{"formula": "2H-WS2", "sg": "P63/mmc", "case": "at 2 GPa", "xc": "r2SCAN+D3(BJ)", "average volume per atom [Å³/atom]": 17.3, "experiment": "WS2 (P63/mmc) at ambient pressure: volume = 17.68 Å³/atom (diffraction)"}
{"formula": "Ir3 Li3 Si2 Sn1 Ti3", "sg": "Imm2", "case": "biaxial ε∥ = +2.25%, (100) plane", "xc": "HSE", "average volume per atom [Å³/atom]": 14.2}